Relaxed structures from a DFT study of Cr on Ge's site in GeSe2 (I-42d)

They can include metastable forms and reference structures, such as a clean host or a free molecule. Learned potentials proposed many of the starting structures, and made any amorphous part.

A periodic cell (CrGe15Se32, charge -4), relaxed in r2SCAN+rVV10 with forces of up to 0.16 eV/Å left:
48
Lattice="-11.5864 0 0 0 -11.5864 0 -5.7932 -5.7932 9.6418" pbc="T T T"
Ge -0.03 -5.834 0.037
Ge -5.797 -5.707 0.013
Se -10.094 -10.229 0.925
Se -1.198 -1.255 0.943
Se -4.384 -9.994 1.014
Se -7.275 -7.179 1.147
Se -1.418 -7.3 1.211
Se -7.139 -1.368 1.226
Se -10.211 -4.464 1.323
Se -4.349 -4.326 1.274
Ge -5.888 -8.713 2.34
Ge -11.709 -2.813 2.317
Ge -11.445 -8.796 2.414
Ge -5.659 -2.716 2.492
Se -13.244 -10.295 3.349
Se -10.067 -13.026 3.484
Se -4.134 -12.888 3.52
Se -4.388 -7.323 3.542
Se -7.331 -10.102 3.619
Se -9.999 -7.095 3.646
Se -7.117 -4.224 3.665
Se -13.046 -4.14 3.697
Ge -2.889 -8.831 4.662
Ge -8.714 -14.443 4.79
Ge -8.669 -8.554 4.853
Ge -3.094 -14.516 5.125
Se -12.986 -7.322 5.632
Se -7.277 -13.019 6.049
Se -13.036 -12.85 5.993
Se -10.121 -10.088 6.001
Se -10.139 -4.324 5.965
Se -4.348 -10.039 6.111
Se -7.175 -7.209 6.117
Se -4.948 -4.95 7.078
Ge -14.451 -11.505 7.246
Ge -8.683 -11.513 7.232
Ge -14.551 -6.274 7.255
Ge -8.681 -5.719 7.271
Se -13.083 -16.136 8.192
Se -10.22 -7.264 8.279
Se -15.929 -12.989 8.387
Se -10.124 -12.942 8.454
Se -7.213 -10.109 8.456
Se -13.07 -10.036 8.532
Se -7.553 -15.984 8.768
Se -15.623 -7.563 8.918
Cr -17.022 -5.759 9.204
Ge -11.568 -5.764 9.51

A periodic cell (CrGe15Se32, charge -4, net moment 2 μB), relaxed in r2SCAN+rVV10 with forces of up to 0.13 eV/Å left:
48
Lattice="-11.5864 0 0 0 -11.5864 0 -5.7932 -5.7932 9.6418" pbc="T T T"
Ge -11.583 -5.852 0.027
Ge -5.782 -5.712 0.056
Se -10.078 -10.172 0.781
Se -1.247 -1.308 1.007
Se -4.418 -10.001 1.052
Se -1.395 -7.288 1.222
Se -7.302 -7.176 1.163
Se -10.184 -4.461 1.302
Se -4.299 -4.337 1.29
Se -7.113 -1.398 1.276
Ge -11.446 -8.907 2.31
Ge -5.932 -8.717 2.348
Ge -11.668 -2.821 2.324
Ge -5.595 -2.722 2.527
Se -13.268 -10.256 3.4
Se -10.046 -12.998 3.452
Se -4.424 -7.336 3.527
Se -4.116 -12.878 3.597
Se -7.342 -10.122 3.628
Se -7.123 -4.208 3.649
Se -10.131 -7.234 3.657
Se -13.004 -4.11 3.729
Ge -2.937 -8.801 4.692
Ge -8.717 -14.432 4.77
Ge -8.71 -8.608 4.883
Ge -14.548 -14.433 5.219
Se -13.109 -7.218 5.728
Se -10.172 -4.337 5.889
Se -12.917 -12.719 6.017
Se -10.139 -10.16 6.029
Se -7.284 -13.034 6.055
Se -4.369 -10.055 6.112
Se -7.202 -7.188 6.075
Se -4.909 -4.974 6.788
Ge -8.702 -5.684 7.216
Ge -8.686 -11.554 7.271
Ge -14.411 -11.452 7.261
Ge -14.593 -6.2 7.322
Se -13.071 -16.12 8.211
Se -10.205 -7.222 8.279
Se -15.866 -12.981 8.378
Se -10.105 -12.975 8.526
Se -7.203 -10.135 8.457
Se -13.054 -10.013 8.611
Se -7.568 -15.921 8.692
Se -15.525 -7.639 8.87
Cr -5.594 -5.838 9.056
Ge -11.581 -5.779 9.549

A periodic cell (CrGe15Se32, charge -3, net moment 3 μB), relaxed in r2SCAN+rVV10 with forces of up to 0.13 eV/Å left:
48
Lattice="-11.5864 0 0 0 -11.5864 0 -5.7932 -5.7932 9.6418" pbc="T T T"
Ge -5.785 -5.705 0.073
Se -10.175 -10.116 0.973
Se -1.302 -1.322 1.031
Se -4.386 -10.02 1.083
Se -1.434 -7.247 1.131
Se -7.284 -7.188 1.19
Se -10.167 -4.47 1.278
Se -4.282 -4.339 1.293
Se -7.092 -1.417 1.279
Ge -11.564 -8.79 2.244
Ge -11.684 -2.846 2.301
Ge -5.891 -8.716 2.364
Ge -5.598 -2.755 2.529
Se -10.058 -13.039 3.433
Se -13.082 -10.181 3.445
Se -4.368 -7.306 3.516
Se -7.309 -10.135 3.634
Se -10.234 -7.337 3.603
Se -7.112 -4.231 3.649
Se -4.152 -12.963 3.686
Se -12.998 -4.143 3.711
Ge -2.857 -8.713 4.706
Ge -8.723 -2.871 4.755
Ge -8.729 -8.67 4.854
Ge -14.509 -14.497 5.262
Se -13.088 -7.133 5.798
Se -10.18 -4.394 5.837
Se -12.888 -12.714 5.943
Se -7.296 -13.058 6.045
Se -10.166 -10.171 6.024
Se -4.282 -10.038 6.039
Se -7.242 -7.177 5.994
Se -4.934 -4.942 6.865
Ge -8.699 -11.57 7.244
Ge -14.372 -11.472 7.221
Ge -8.727 -5.708 7.197
Ge -14.602 -6.147 7.387
Se -13.078 -16.082 8.291
Se -15.864 -12.986 8.315
Se -10.209 -7.238 8.281
Se -7.194 -10.139 8.397
Se -10.119 -12.961 8.53
Se -13.052 -10.03 8.589
Se -7.616 -15.922 8.67
Se -15.536 -7.579 8.943
Cr -5.649 -5.821 9.118
Ge -17.337 -11.612 9.598
Ge -11.562 -5.784 9.567

A periodic cell (CrGe15Se32, charge -2, net moment 4 μB), relaxed in r2SCAN+rVV10:
48
Lattice="-11.5864 0 0 0 -11.5864 0 -5.7932 -5.7932 9.6418" pbc="T T T"
Ge -0.03 -5.79 0.032
Ge -5.795 -5.745 0.044
Se -10.155 -10.081 0.934
Se -1.289 -1.234 0.959
Se -4.311 -10.093 1.203
Se -1.466 -7.265 1.202
Se -7.234 -7.245 1.198
Se -10.221 -4.399 1.314
Se -4.331 -4.352 1.285
Se -7.132 -1.418 1.266
Ge -11.552 -8.806 2.257
Ge -11.711 -2.751 2.28
Ge -5.822 -8.728 2.407
Ge -5.716 -2.838 2.505
Se -10.103 -12.991 3.468
Se -13.042 -10.199 3.505
Se -7.269 -10.154 3.643
Se -10.194 -7.333 3.572
Se -4.343 -7.296 3.582
Se -13.052 -4.167 3.627
Se -4.326 -13.002 3.742
Se -7.208 -4.276 3.657
Ge -14.405 -8.715 4.74
Ge -8.777 -14.447 4.764
Ge -8.711 -8.686 4.817
Ge -14.604 -14.55 5.067
Se -12.98 -7.166 5.803
Se -10.229 -4.38 5.852
Se -7.321 -13.045 6.023
Se -10.141 -10.135 6.048
Se -4.273 -10.075 6.022
Se -7.286 -7.17 5.971
Se -13.045 -12.976 6.075
Se -4.59 -4.683 6.706
Ge -8.75 -5.698 7.183
Ge -8.703 -11.573 7.257
Ge -14.45 -11.518 7.27
Ge -14.431 -6.09 7.365
Se -10.157 -7.246 8.342
Se -12.983 -16.064 8.393
Se -15.916 -12.966 8.441
Se -7.235 -10.127 8.435
Se -7.549 -15.866 8.544
Se -10.131 -12.994 8.502
Se -13.043 -10.07 8.531
Se -15.558 -7.535 8.771
Cr -5.608 -5.747 9.032
Ge -11.496 -5.806 9.641

A periodic cell (CrGe31Se64, charge -3, net moment 3 μB), relaxed in r2SCAN+rVV10:
96
Lattice="0 -11.5864 -9.6418 -11.5864 0 -9.6418 11.5864 0 -9.6418" pbc="T T T"
Se -1.45 -10.135 -25.388
Se -4.295 -10.11 -22.896
Se 1.477 -10.128 -22.938
Se -1.425 -7.25 -22.91
Ge -2.847 -11.567 -21.716
Ge 2.916 -11.565 -21.717
Ge -2.85 -5.801 -21.687
Se -7.255 -10.264 -20.605
Se -1.407 -10.135 -20.489
Se 4.328 -10.13 -20.477
Se -4.312 -7.21 -20.467
Se 1.463 -7.229 -20.501
Se -1.399 -4.357 -20.485
Ge 0.047 -11.555 -19.26
Ge 5.817 -11.561 -19.294
Ge -5.75 -11.546 -19.331
Ge 0.009 -5.821 -19.248
Se -10.165 -10.148 -18.255
Se -1.314 -1.34 -18.206
Se -4.312 -10.101 -18.109
Se 7.218 -10.052 -18.138
Se -1.411 -7.336 -18.118
Se -7.199 -7.242 -18.134
Se -4.308 -4.311 -18.077
Se 1.476 -10.144 -18.024
Se 4.364 -7.175 -18.03
Se 1.412 -4.476 -17.929
Ge -0.041 -2.821 -16.979
Ge -5.768 -8.672 -16.904
Ge 5.74 -8.719 -16.824
Ge 0.091 -8.63 -16.79
Se 1.5 -1.438 -15.777
Se -7.236 -10.103 -15.714
Se -1.389 -10.11 -15.653
Se -10.179 -7.281 -15.697
Se 7.286 -7.259 -15.718
Se -4.316 -7.245 -15.691
Se -7.218 -4.348 -15.736
Se 4.436 -4.283 -15.666
Se 1.57 -7.292 -15.621
Se -1.38 -4.29 -15.644
Se -4.352 -1.437 -15.637
Se 4.385 -10.069 -15.538
Ge -8.687 -8.665 -14.509
Ge -2.877 -8.701 -14.473
Ge 8.731 -8.69 -14.512
Ge -8.642 -2.92 -14.487
Ge -2.867 -2.886 -14.487
Ge 2.914 -2.846 -14.523
Ge 8.77 -2.849 -14.34
Ge 2.819 -8.818 -14.027
Se -4.352 -10.167 -13.366
Se 4.435 -7 -13.433
Se -7.275 -1.393 -13.36
Se -7.244 -7.238 -13.271
Se -1.441 -7.225 -13.3
Se -10.097 -4.366 -13.298
Se 7.292 -4.38 -13.268
Se -1.424 -1.432 -13.286
Se 4.355 -1.409 -13.293
Se -4.308 -4.307 -13.241
Se 1.518 -4.252 -13.238
Se 0.882 -10.705 -12.334
Ge -2.873 -5.794 -12.077
Ge 3.017 -5.729 -12.112
Ge -2.911 -11.488 -11.99
Ge -8.671 -5.785 -12.048
Ge -8.799 -0.347 -11.819
Se 7.153 -1.422 -10.953
Se -4.311 -7.227 -10.852
Se 1.547 -7.21 -10.935
Se -1.39 -4.369 -10.897
Se -4.275 -1.417 -10.851
Se 1.456 -1.41 -10.871
Se -7.215 -4.349 -10.847
Se 4.361 -4.283 -10.777
Se -1.775 -10.084 -10.566
Se -9.771 -1.804 -10.313
Ge 0.07 -5.817 -9.704
Ge -5.769 -5.797 -9.637
Ge 5.829 -5.747 -9.647
Se -4.292 -4.349 -8.461
Se 1.455 -4.317 -8.479
Se -1.412 -1.443 -8.458
Se -1.377 -7.19 -8.444
Se -7.109 -1.427 -8.416
Se 4.381 -1.406 -8.416
Ge 0.061 -8.774 -7.362
Ge -5.675 -2.866 -7.219
Ge 0.008 -2.899 -7.237
Ge 5.823 -2.87 -7.242
Se -1.429 -4.304 -5.988
Se 1.481 -1.482 -6.046
Se -4.248 -1.45 -5.974
Se -1.382 -1.367 -3.499
Cr 0.141 -0.024 -0.472

A periodic cell (CrGe15Se32, charge -3, net moment 3 μB), relaxed in HSE06:
48
Lattice="-11.5864 0 0 0 -11.5864 0 -5.7932 -5.7932 9.6418" pbc="T T T"
Ge -5.785 -5.706 0.075
Se -10.188 -10.132 0.964
Se -1.287 -1.332 1.026
Se -4.406 -10.03 1.093
Se -1.408 -7.251 1.128
Se -7.265 -7.194 1.191
Se -10.197 -4.463 1.276
Se -4.307 -4.341 1.304
Se -7.088 -1.426 1.277
Ge -11.562 -8.797 2.237
Ge -11.679 -2.841 2.308
Ge -5.876 -8.704 2.372
Ge -5.605 -2.753 2.536
Se -10.041 -13.056 3.419
Se -13.087 -10.156 3.447
Se -4.365 -7.303 3.526
Se -7.299 -10.107 3.637
Se -10.243 -7.342 3.594
Se -4.15 -12.967 3.679
Se -7.108 -4.223 3.658
Se -12.977 -4.15 3.711
Ge -2.861 -8.704 4.711
Ge -8.737 -8.66 4.84
Ge -8.722 -2.878 4.752
Ge -14.506 -14.507 5.237
Se -13.113 -7.127 5.81
Se -10.168 -4.402 5.827
Se -12.911 -12.717 5.923
Se -7.315 -13.058 6.042
Se -10.143 -10.155 6.03
Se -4.266 -10.044 6.039
Se -7.279 -7.176 5.999
Se -4.913 -4.94 6.883
Ge -8.695 -11.57 7.243
Ge -14.364 -11.473 7.215
Ge -8.741 -5.706 7.206
Ge -14.597 -6.144 7.412
Se -13.079 -16.086 8.304
Se -15.859 -12.973 8.303
Se -10.214 -7.224 8.29
Se -7.188 -10.154 8.387
Se -10.118 -12.945 8.529
Se -13.055 -10.046 8.594
Se -7.609 -15.929 8.665
Se -15.528 -7.567 8.966
Cr -5.657 -5.833 9.103
Ge -17.334 -11.616 9.585
Ge -11.572 -5.787 9.571

A periodic cell (CrGe15Se32, charge -4, net moment 2 μB), relaxed in HSE06:
48
Lattice="-11.5864 0 0 0 -11.5864 0 -5.7932 -5.7932 9.6418" pbc="T T T"
Ge -11.58 -5.848 0.02
Ge -5.786 -5.709 0.065
Se -10.098 -10.172 0.777
Se -1.248 -1.319 1.009
Se -4.441 -10.012 1.055
Se -1.376 -7.291 1.206
Se -7.282 -7.184 1.168
Se -10.197 -4.452 1.296
Se -4.318 -4.34 1.308
Se -7.109 -1.405 1.265
Ge -11.459 -8.922 2.31
Ge -11.663 -2.821 2.315
Ge -5.909 -8.703 2.36
Ge -5.611 -2.725 2.527
Se -10.032 -13.031 3.434
Se -13.319 -10.267 3.39
Se -4.118 -12.895 3.579
Se -7.314 -10.091 3.649
Se -4.426 -7.323 3.55
Se -10.105 -7.229 3.632
Se -7.119 -4.202 3.663
Se -12.978 -4.104 3.733
Ge -2.944 -8.797 4.691
Ge -8.714 -14.437 4.772
Ge -8.705 -8.588 4.872
Ge -14.548 -14.44 5.199
Se -13.144 -7.205 5.731
Se -10.151 -4.355 5.88
Se -12.934 -12.72 5.997
Se -10.118 -10.128 6.027
Se -7.296 -13.032 6.054
Se -4.352 -10.042 6.127
Se -7.227 -7.182 6.096
Se -4.883 -4.971 6.818
Ge -14.415 -11.461 7.249
Ge -8.711 -5.684 7.235
Ge -8.687 -11.547 7.256
Ge -14.588 -6.203 7.354
Se -13.073 -16.125 8.215
Se -10.202 -7.214 8.292
Se -15.865 -12.967 8.375
Se -7.19 -10.154 8.428
Se -10.113 -12.943 8.517
Se -13.061 -10.041 8.602
Se -7.557 -15.925 8.692
Se -15.515 -7.639 8.896
Cr -5.605 -5.861 9.049
Ge -11.592 -5.782 9.542

A periodic cell (CrGe15Se32, charge +2), relaxed in DD-RSH-CAM with forces of up to 0.10 eV/Å left:
48
Lattice="-11.5864 0 0 0 -11.5864 0 -5.7932 -5.7932 9.6418" pbc="T T T"
Ge -11.602 -5.807 0.058
Se -1.482 -1.869 0.832
Se -10.092 -9.71 0.86
Se -4.319 -10.247 1.24
Se -7.18 -7.284 1.179
Se -4.409 -4.291 1.177
Se -1.455 -7.204 1.279
Se -10.167 -4.42 1.29
Se -7.258 -1.29 1.273
Ge -5.732 -8.678 2.397
Ge -11.506 -8.582 2.426
Ge -11.694 -3.017 2.424
Ge -5.85 -2.889 2.397
Se -10.31 -13.026 3.527
Se -12.887 -10.162 3.535
Se -4.369 -13.097 3.643
Se -4.248 -7.317 3.607
Se -7.336 -4.261 3.586
Se -7.189 -10.051 3.661
Se -10.101 -7.174 3.688
Se -13.119 -4.418 3.673
Ge -8.789 -14.396 4.766
Ge -14.389 -8.778 4.778
Ge -8.617 -8.587 4.861
Ge -2.993 -2.999 4.864
Se -12.955 -7.315 5.947
Se -13.118 -13.145 6.045
Se -7.319 -13.001 5.982
Se -4.276 -10.168 6.009
Se -10.064 -10.05 6.028
Se -10.204 -4.274 5.952
Se -7.236 -7.084 6.102
Se -4.355 -4.528 6.104
Ge -14.483 -11.651 7.242
Ge -8.689 -11.521 7.237
Ge -14.354 -5.901 7.215
Ge -8.799 -5.687 7.211
Se -12.982 -15.921 8.339
Se -16.062 -13.066 8.39
Se -7.112 -10.112 8.388
Se -10.194 -7.209 8.357
Se -10.089 -12.965 8.452
Se -13.078 -10.207 8.454
Se -7.616 -15.888 8.767
Se -15.448 -7.287 8.824
Ge -11.583 -11.584 9.641
Cr -17.354 -5.808 9.637
Ge -11.588 -5.768 9.576

A periodic cell (CrGe15Se32, charge -3, net moment 3 μB), relaxed in DD-RSH-CAM:
48
Lattice="-11.5864 0 0 0 -11.5864 0 -5.7932 -5.7932 9.6418" pbc="T T T"
Ge -5.783 -5.708 0.078
Se -10.173 -10.122 0.983
Se -1.312 -1.36 1.035
Se -4.413 -10.033 1.104
Se -1.401 -7.253 1.123
Se -7.262 -7.195 1.19
Se -10.198 -4.463 1.272
Se -4.311 -4.341 1.307
Se -7.09 -1.427 1.28
Ge -11.556 -8.792 2.236
Ge -11.672 -2.844 2.306
Ge -5.874 -8.698 2.374
Ge -5.606 -2.752 2.534
Se -10.036 -13.065 3.417
Se -13.084 -10.142 3.447
Se -4.366 -7.303 3.531
Se -7.291 -10.097 3.642
Se -10.248 -7.339 3.602
Se -4.148 -12.97 3.673
Se -7.104 -4.219 3.661
Se -12.968 -4.149 3.709
Ge -2.862 -8.7 4.713
Ge -8.74 -8.659 4.837
Ge -8.72 -2.881 4.752
Ge -14.497 -14.502 5.229
Se -13.122 -7.125 5.818
Se -10.174 -4.4 5.82
Se -12.908 -12.709 5.918
Se -7.32 -13.056 6.039
Se -10.14 -10.149 6.031
Se -4.262 -10.049 6.032
Se -7.294 -7.176 6
Se -4.906 -4.942 6.876
Ge -8.695 -11.57 7.24
Ge -14.361 -11.471 7.211
Ge -8.756 -5.705 7.199
Ge -14.596 -6.143 7.42
Se -13.075 -16.092 8.306
Se -15.855 -12.968 8.298
Se -10.218 -7.218 8.295
Se -7.187 -10.164 8.386
Se -10.118 -12.939 8.526
Se -7.629 -15.923 8.65
Se -13.053 -10.055 8.596
Se -15.508 -7.581 8.965
Cr -5.67 -5.842 9.098
Ge -17.329 -11.618 9.582
Ge -11.576 -5.786 9.579

A periodic cell (CrGe15Se32, charge -4, net moment 2 μB), relaxed in DD-RSH-CAM:
48
Lattice="-11.5864 0 0 0 -11.5864 0 -5.7932 -5.7932 9.6418" pbc="T T T"
Ge -11.577 -5.863 0.003
Ge -5.782 -5.711 0.048
Se -10.107 -10.148 0.832
Se -1.254 -1.338 1.034
Se -4.455 -10.006 1.062
Se -1.363 -7.302 1.195
Se -7.265 -7.184 1.161
Se -10.204 -4.456 1.274
Se -4.333 -4.339 1.3
Se -7.098 -1.411 1.274
Ge -11.466 -8.92 2.342
Ge -11.655 -2.835 2.322
Ge -5.911 -8.698 2.372
Ge -5.606 -2.727 2.536
Se -10.034 -13.031 3.433
Se -13.367 -10.283 3.368
Se -4.109 -12.894 3.573
Se -4.429 -7.315 3.554
Se -10.06 -7.219 3.612
Se -7.3 -10.09 3.668
Se -7.115 -4.208 3.664
Se -12.975 -4.105 3.738
Ge -2.947 -8.798 4.679
Ge -8.719 -2.862 4.761
Ge -8.699 -8.587 4.87
Ge -14.548 -14.438 5.191
Se -13.142 -7.22 5.732
Se -10.158 -4.348 5.881
Se -7.32 -13.03 6.04
Se -12.942 -12.724 6
Se -10.117 -10.124 6.019
Se -4.337 -10.044 6.122
Se -7.239 -7.175 6.106
Se -4.872 -4.971 6.816
Ge -8.725 -5.679 7.234
Ge -14.407 -11.457 7.253
Ge -8.689 -11.538 7.253
Ge -14.582 -6.202 7.345
Se -13.076 -16.128 8.221
Se -10.201 -7.204 8.308
Se -15.852 -12.972 8.366
Se -7.188 -10.157 8.429
Se -10.108 -12.942 8.505
Se -13.054 -10.034 8.601
Se -7.577 -15.916 8.681
Se -15.494 -7.631 8.893
Cr -5.62 -5.859 9.052
Ge -11.598 -5.777 9.554

A periodic cell (CrGe15Se32, charge -4, net moment 4 μB), relaxed in DD-RSH-CAM with forces of up to 0.12 eV/Å left:
48
Lattice="-11.5864 0 0 0 -11.5864 0 -5.7932 -5.7932 9.6418" pbc="T T T"
Ge -5.786 -5.716 0.071
Se -1.378 -1.437 1.038
Se -10.062 -10.05 1.052
Se -4.442 -10.042 1.104
Se -1.355 -7.252 1.127
Se -7.264 -7.205 1.183
Se -10.224 -4.467 1.307
Se -4.322 -4.336 1.3
Se -7.091 -1.44 1.286
Ge -11.447 -8.751 2.246
Ge -11.746 -2.858 2.328
Ge -5.889 -8.706 2.389
Ge -5.606 -2.753 2.548
Se -10.076 -13.06 3.397
Se -13.052 -10.117 3.376
Se -4.365 -7.302 3.509
Se -4.166 -12.983 3.717
Se -7.283 -10.075 3.711
Se -10.264 -7.276 3.72
Se -7.122 -4.22 3.657
Se -12.994 -4.158 3.793
Ge -2.833 -8.707 4.661
Ge -8.748 -2.871 4.73
Ge -8.746 -8.627 4.892
Ge -14.476 -14.463 5.324
Se -13.108 -7.161 5.805
Se -10.181 -4.389 5.809
Se -12.849 -12.646 5.922
Se -7.339 -13.048 6.012
Se -10.145 -10.171 6.043
Se -4.235 -10.069 5.966
Se -7.282 -7.157 6.044
Se -4.882 -5.008 6.69
Ge -14.334 -11.439 7.202
Ge -8.752 -5.661 7.219
Ge -8.693 -11.576 7.253
Ge -14.637 -6.201 7.386
Se -13.124 -16.115 8.292
Se -15.834 -12.953 8.266
Se -10.227 -7.195 8.288
Se -7.172 -10.163 8.372
Se -7.65 -15.879 8.647
Se -10.092 -12.955 8.562
Se -13.07 -10.034 8.643
Se -15.482 -7.692 8.886
Cr -5.716 -5.915 9.005
Ge -17.311 -11.617 9.574
Ge -11.61 -5.781 9.566

A periodic cell (CrGe15Se32, charge -4, net moment 4 μB), relaxed in HSE06:
48
Lattice="-11.5864 0 0 0 -11.5864 0 -5.7932 -5.7932 9.6418" pbc="T T T"
Ge -5.784 -5.711 0.079
Se -10.086 -10.06 1.014
Se -1.368 -1.407 1.002
Se -4.424 -10.045 1.116
Se -1.355 -7.262 1.117
Se -7.272 -7.207 1.178
Se -10.22 -4.462 1.297
Se -4.307 -4.34 1.31
Se -7.104 -1.441 1.294
Ge -11.444 -8.765 2.237
Ge -11.751 -2.846 2.304
Ge -5.885 -8.702 2.387
Ge -5.611 -2.76 2.552
Se -10.076 -13.066 3.391
Se -13.062 -10.109 3.376
Se -4.355 -7.296 3.505
Se -4.172 -12.993 3.733
Se -7.286 -10.074 3.704
Se -10.252 -7.287 3.696
Se -7.136 -4.229 3.653
Se -13.002 -4.15 3.77
Ge -2.828 -8.698 4.676
Ge -8.756 -2.874 4.738
Ge -8.741 -8.622 4.895
Ge -14.474 -14.476 5.335
Se -13.086 -7.152 5.814
Se -10.188 -4.39 5.829
Se -12.846 -12.654 5.915
Se -7.33 -13.053 6.014
Se -10.163 -10.164 6.031
Se -4.243 -10.062 5.973
Se -7.271 -7.173 6.075
Se -4.887 -4.998 6.73
Ge -8.698 -11.57 7.234
Ge -14.335 -11.443 7.194
Ge -8.745 -5.666 7.233
Ge -14.633 -6.199 7.397
Se -13.115 -16.115 8.3
Se -15.831 -12.962 8.265
Se -10.228 -7.203 8.296
Se -7.173 -10.16 8.359
Se -10.094 -12.949 8.554
Se -13.076 -10.035 8.641
Se -7.621 -15.888 8.659
Se -15.517 -7.666 8.906
Cr -5.72 -5.91 8.994
Ge -17.313 -11.617 9.567
Ge -11.604 -5.784 9.581
